formula  theory  formation energy from the elements [eV atom⁻¹]  experiment
columbite-type magnesium metavanadate  r²SCAN  -2.7  MgV2O6 (C2/m): formation enthalpy -2200 kJ/mol (298 K, Kubaschewski's thermochemical tables)